Simulation summary

Cs4PdAu4 (space group I4/mmm) was studied in DFT (PBE), where its volume per atom equals 39 Å3/atom.

Within r2SCAN+rVV10, B3 magnesium telluride is found to have a volume per atom of 33 Å3/atom. When MgTe (P63mc) is measured, the volume is 32.42 Å³/atom (diffraction).

Pb2SbF7 (space group Cmcm) was studied in DFT (PBE), where its volume per atom equals 17 Å3/atom.

Within r2SCAN+rVV10, rubidium disulfide (space group P-62m) is found to have a volume per atom of 34 Å3/atom. As measured, Rb2S2 (R-3m) has a volume of 39.38 Å³/atom (diffraction).

ZrP2S6 (space group P42/m) was studied in DFT (PBE), where its volume per atom equals 25 Å3/atom.

Within r2SCAN+U, KBa2CoO5 (space group I4/mcm) is found to have a volume per atom of 17 Å3/atom.

Within DFT (r2SCAN), zinc dichloride (space group Pnma) is found to have a volume per atom of 21 Å3/atom. Measurements on ZnCl2 (P21/c) find a volume of 25.33 Å³/atom (diffraction).

Within DFT (PBE), Li3Eu3SbAs2 (space group P-62m) is found to have a volume per atom of 24 Å3/atom.

Within HSEsol, K2AgTaS4 (space group Fddd) is found to have a volume per atom of 27 Å3/atom. In the lab, it shows a volume of 27.69 Å³/atom (diffraction).

NaMnGe2O6 (space group C2/c) was studied in r2SCAN+rVV10, where its volume per atom equals 11 Å3/atom.

TaCoSi (space group Pnma) was studied in DFT (PBE), where its volume per atom equals 13 Å3/atom.

Zr6BeSb2 (space group P-62m) was studied in DFT (r2SCAN), where its volume per atom equals 21 Å3/atom.

Rb2ThF6 (space group P-62m) was studied in DFT (r2SCAN), where its volume per atom equals 17 Å3/atom. As measured, it has a volume of 17.29 Å³/atom (diffraction).

SrSb (space group P63/mmc) was studied in DFT (r2SCAN), where its volume per atom equals 37 Å3/atom.

Within DFT (r2SCAN), NdZn3 (space group Pnma) is found to have a volume per atom of 19 Å3/atom.

Within DFT (r2SCAN), Sc4Pt3Si2 (space group P-62m) is found to have a volume per atom of 17 Å3/atom.